Computed values

## SrCaMoWO8 (I-4, #82), ε_biax = +3% in the (001) plane, all other strains zero
PBE results
calculated E_gap: 3.75 eV

## Hf2GeSiO8 (I-4, #82)
HSE06@PBE results
calculated E_gap: 6.43 eV

## Ga2CS (P3m1, #156), ε_biax = +2% in the (0001) plane
HSE06@PBE results
calculated E_gap: 1.74 eV

## PtNiSi2 (Pmn21, #31), ε_biax = -1.2% in the (010) plane
PBE results
calculated E_gap: 0.00 eV

## cubic CsPbBr3 (Pm-3m, #221)
PBE+D3 results
calculated E_gap: 1.78 eV

## GeO, two-dimensional (2D) nanosheet
PBE results
calculated E_gap: 2.10 eV

## Hf2TiTe6 (P-3m1, #164)
vdW-DF-cx results
calculated E_gap: 0.00 eV

## WSSe, two-dimensional (2D) nanosheet
HSE06@PBE results
calculated E_gap: 2.26 eV

## In6AlSb7 (R3, #146), ε_biax = -3.6% in the (0001) plane, all other strains zero
PW91 results
remark: doubtful: so small a gap may close between the k-points
calculated E_gap: 0.02 eV

## low clinoenstatite MgSiO3, ε_biax = -0.8% in the (010) plane
HSEsol results
calculated E_gap: 6.68 eV
experiment: unstrained MgSiO3 (enstatite, Pbca): band gap 8.8 eV (300 K, normal-incidence specular reflectance)

## CdZn2S3 (Imm2, #44), ε_biax = +0.5% in the (100) plane
PBE+D3(BJ) results
calculated E_gap: 1.48 eV

## Li7BiO6 (R3, #146), using the Li7TaO6 cell parameters
HSE06 results
calculated E_gap: 4.11 eV

## HgSO4 (F-43m, #216)
HSE06 results
calculated E_gap: 3.40 eV
experiment: HgSO4 (Pmn21): band gap 4.13 eV (298 K, UV-Vis-NIR transmittance)

## In2Ga6TeSe7 (P3m1, #156), shear strain of +1.8% between the [1-100] and [0001] directions
HSE06@PBE results
calculated E_gap: 1.01 eV

## ScAlO3 (R3c)
LDA results
calculated E_gap: 4.58 eV

## ordered Mg0.25Zn0.75O (P3m1, #156), ε_biax = +2% in the (0001) plane, all other strains zero
PW91 results
calculated E_gap: 1.20 eV
experiment: Mg0.25Zn0.75O (alloy, wurtzite, P63mc): band gap 3.8 eV (film, 300 K, optical absorption)

## GaN
HSEsol results
calculated E_gap: 3.19 eV
experiment: band gap 3.4 eV (wurtzite, optical)

## LiNbO3 (C2/m, #12)
PBE0@PBE results
calculated E_gap: 6.35 eV
experiment: LiNbO3 (R3c): optical gap 3.72 eV (single crystal, nominally pure, congruent composition (Li-deficient), optical transmission edge)

## Hf3SiO8 (P2/m, #10)
HSE06@PBE results
calculated E_gap: 4.90 eV

## PbSrNb2O6 (P4/mmm), +2.4% biaxial strain in the (001) plane
WC results
calculated E_gap: 0.00 eV

## calcite-type ScBO3 (R-3c), +2.4% shear strain between [0001] and [1-100]
HSEsol results
calculated E_gap: 6.25 eV

## MgS (P63mc, #186)
r²SCAN+D4 results
calculated E_gap: 4.16 eV

## GeBi2Te4, two-dimensional (2D) nanosheet, using the MnBi2Te4 cell parameters
PBE results
calculated E_gap: 1.05 eV

## PbTiO2Te (P4mm, #99)
PBEsol results
calculated E_gap: 0.31 eV